First-principles data

[HSE06 hybrid DFT] GeSeF2 [I-4m2]: computed least direct gap = 0.82 eV
[r2SCAN+rVV10] BiBa3N [R3m, no. 160]: computed band gap = 0.50 eV
[r2SCAN meta-GGA] Na3SbO4 [P2/c, no. 13]: density = 4.36 g/cm³, energy above competing phases = -95 meV/atom, cohesive energy = 3.97 eV/atom
[HSE06 hybrid DFT] famatinite Cu3SbS4 [I-42m, no. 121]: formation energy = -0.33 eV per atom; vs experiment: formation enthalpy -248 kJ/mol (powder, 298 K, EMF)
[HSE06 hybrid DFT] PbCsF3 [R3m, no. 160]: computed band gap = 4.36 eV
[r2SCAN+rVV10] IrI2Cl [P-1, no. 2]: volume = 29.4 Å³ per atom
[an optimally tuned hybrid with spin-orbit coupling] Ca3GeS4 [R3m]: computed band gap = 1.99 eV
[r2SCAN meta-GGA] Be3V2B [P63/mmc, no. 194]: magnetic moment = 0.00 μB per atom
[r2SCAN meta-GGA] HfW2N [I4/mmm]: magnetic moment = 0.00 μB per atom
[r2SCAN+rVV10] KRb2As [Fm-3m, no. 225]: static dielectric constant = 19.0
[DFT-LDA] MgSrSi [P63/mmc, no. 194]: formation energy = -0.39 eV per atom
[r2SCAN meta-GGA] AuLaGeH [P-3m1, no. 164]: density = 9.30 g/cm³, energy above competing phases = 4 meV/atom, states at Fermi level = 0.27 per eV per atom